Simulation summary

HfCu (P4/nmm); HISS; V/N 17.0 Å3/atom
TiNb<sub>2</sub>Si<sub>6</sub> (C222); PBEsol; V/N 14.2 Å3/atom
Ga4As3Sb (I-42m); AM05; V/N 24.7 Å3/atom
Y<sub>6</sub>Ge<sub>2</sub>TeSe<sub>3</sub> (C2); PBEsol; V/N 24.5 Å3/atom
CaCu<sub>2</sub>SiSe<sub>2</sub>Te<sub>2</sub> (C2); HSE06; V/N 26.1 Å3/atom
Na<sub>2</sub>Pd<sub>3</sub>O<sub>4</sub> (Immm), uniaxially strained by +1% along [001]; HSE06; V/N 12.3 Å3/atom
NbVAu<sub>8</sub> (Cmmm); HSE06; V/N 17.3 Å3/atom
Ba<sub>3</sub>Pd<sub>3</sub>Zn<sub>3</sub>CdSi<sub>2</sub> (Cm); PBEsol; V/N 23.8 Å3/atom
CsLiZnO<sub>2</sub> (P3m1); PBEsol+D3; V/N 14.2 Å3/atom
In2CdF4 (I4/mmm), +3.6% biaxial strain in the (001) plane; r2SCAN+rVV10; V/N 16.9 Å3/atom
L12 Ni<sub>3</sub>Sn (Pm-3m), under biaxial strain of -1.5% in the (001) plane; PET-MAD-S 1.6 (machine-learned potential); V/N 12.4 Å3/atom; vs experimental value: unstrained Ni3Sn (Pm-3m): volume 13.03 Å³/atom (diffraction)
NaAuF<sub>6</sub> (R-3); vdW-DF-C09; V/N 12.6 Å3/atom
GaAl<sub>2</sub>N<sub>3</sub> (P-3m1), uniaxially strained by -1% along [11-20]; PBEsol; V/N 8.6 Å3/atom
Ba<sub>3</sub>Sr (I4/mmm); HSE06; V/N 65.7 Å3/atom
YCu4Ag (F-43m); r2SCAN; V/N 14.8 Å3/atom
RbNaZnO<sub>2</sub> (I4mm); r2SCAN+D3(BJ); V/N 19.3 Å3/atom